Crystal  Symmetry  System  Method  Remark  Result  measured
tetragonal B4P3Bi  I-42m  -  r2SCAN  -  formation energy per atom -0.06 eV per atom  -
monoclinic ScGaY4N6  C2/m  -  PBEsol  -  mean atomic volume 13.1 Å3/atom  -
hexagonal Mn3N  P6_322  (10-10) biaxial strain, ε = -1.6%  r2SCAN  -  maximum site-projected spin moment 3.158 Bohr magnetons; strain energy E_s 5.947 meV atom⁻¹; mean in-plane stress σ_∥ (positive = tensile) -5.225 GPa  -
monoclinic Cu2Cd2MgO5  Cm  -  PET-OMat-S (machine-learned potential)  not the ground state  arithmetic mean of the Voigt and Reuss shear moduli 28.66 GPa; isotropic Young's modulus in the Voigt–Reuss–Hill (VRH) scheme 78.52 GPa; ν_H 0.370; longitudinal wave velocity of the polycrystalline aggregate 4.883 km/s; polycrystalline transverse sound velocity 2.220 km/s; elastic Debye temperature θ_D 316.7 K  -
Hg2Cd2S3Te  P4mm  -  PBEsol  -  DOS within ~0.2 eV of E_F 0.178 states/eV per atom  -
trigonal NiIr2Mo3Si3  P3m1  lattice fixed to that of Mo3Co2NiSi3  PET-OMat-S (machine-learned potential)  -  elastic modulus C44 59.50 GPa; ν_H 0.456  -
ZnSe  -  +2.4% [110]/[001] shear strain  PBEsol  -  strain energy E_s 1.595 meV atom⁻¹; stress in shear 0.954 GPa  -
monoclinic CuP2CrSe6  C2  -  r2SCAN+rVV10  -  mean atomic volume 22.2 Å3/atom  -
tetragonal ZnNi2Sc3  P4/mmm  -  PBEsol  -  mean atomic volume 16.1 Å3/atom  -
Ca6SO2Br6  P-31m  -  r2SCAN+D3(BJ)-ATM  -  mean atomic volume 24.9 Å3/atom  -
tetragonal Ta4Hf4TeSe3  I4mm  -  r2SCAN+D3(BJ)  -  incompressibility 68 GPa  -
trigonal Co2BaF6  P-31m  -  r2SCAN  -  maximum site-projected spin moment 2.763 Bohr magnetons; median optical transition energy 13.28 eV  -
Ba2PbBi2  Cmc21  -  HSE06  -  ρ_calc 7.212 g/cc; avg. NN distance r_NN 3.274 angstrom; lattice parameter along the a axis 4.887 angstrom; length of lattice vector b 22.05 angstrom; c 7.693 angstrom; average distance from the Pb site to its 4 nearest neighbors 3.241 angstrom  -
hexagonal Os2B3  P6_3/mmc  -  HSE06  -  DOS within ~0.2 eV of E_F 0.128 states/eV per atom; arithmetic mean of the Voigt and Reuss shear moduli 232.2 GPa; isotropic Young's modulus in the Voigt–Reuss–Hill (VRH) scheme 576.3 GPa; elastic modulus C11 594.4 GPa; elastic modulus C12 216.1 GPa; elastic modulus C33 978.5 GPa  -
monoclinic CdZnMg2O4  C2/m  -  PBEsol  without LO-TO splitting  top zone-centre optical mode 538 cm-1  -
rocksalt ZrN  -  -  LDA  -  DOS within ~0.2 eV of E_F 0.315 states/eV per atom; average electron speed at the Fermi level 10.70 10⁵ m/s  -
tetragonal PtNiRu2Si2  P4/mmm  -  SevenNet-l3i5 (machine-learned potential)  -  mean atomic volume 13.0 Å3/atom  -
CoSi  C2/m  -  PBEsol  -  incompressibility 213 GPa  CoSi (P213): bulk modulus 207 GPa
AlGaPbBr6  R3  -0.5% uniaxial strain along [11-20]  r2SCAN+D3(BJ)  -  average lateral strain 0.140 %  -
monoclinic VHfSe3Te  Pm  spin-polarized, FM  MVS  -  DOS within ~0.4 eV of E_F 0.478 states/eV per atom; spin polarization near the Fermi level 75.00 %; maximum site-projected spin moment 1.467 Bohr magnetons  -
monoclinic NbTaCr2C4  P2/m  -  PET-OMat-S (machine-learned potential)  -  mean atomic volume 10.1 Å3/atom  -
RuAg2O2F4  C2/m  -1% biaxial strain in the (010) plane  PBEsol  doubtful: it relaxed to a cell whose proportions differ from the given one's by over 8%  mean atomic volume 15.4 Å3/atom  -
Ca2HfMoO6  Fm-3m  -  LDA  -  formation energy per atom -3.23 eV per atom  -
orthorhombic Al4NiPt4Ru  Amm2  -  r2SCAN  -  mean atomic volume 14.6 Å3/atom  -
half-Heusler PbPtHf  -  -  LDA  -  elastic modulus C44 68.28 GPa; ν_H 0.321; longitudinal wave velocity of the polycrystalline aggregate 3.911 km/s; polycrystalline transverse sound velocity 2.006 km/s; elastic Debye temperature θ_D 241.6 K  -
ScPdAs2  P4/nmm  -  PBEsol  -  formation energy per atom -0.82 eV per atom  -
Fe5Co2Pt2Ni  P4mm  -  PBEsol  -  magnetic moment per atom 1.85 μ_B/atom  -
tetragonal NiPtCo5Fe7  P4mm  under an applied pressure of 10 GPa  r2SCAN  -  mean atomic volume 11.2 Å3/atom  -
trigonal La2UO6  P-3m1  -  PBEsol  -  mean atomic volume 14.2 Å3/atom  -
orthorhombic Ni3GeS4  Fmm2  -  r2SCAN  -  DOS within ~0.4 eV of E_F 0.773 states/eV per atom  -
trigonal ZrPt3TeSe7  P3m1  -  GFN1-xTB (tight binding)  doubtful: it relaxed to a cell whose proportions differ from the given one's by over 8%  DOS within ~0.4 eV of E_F 0.692 states/eV per atom  -
Mn4Be3S6Se  R3m  -  r2SCAN  -  maximum site-projected spin moment 4.443 Bohr magnetons  -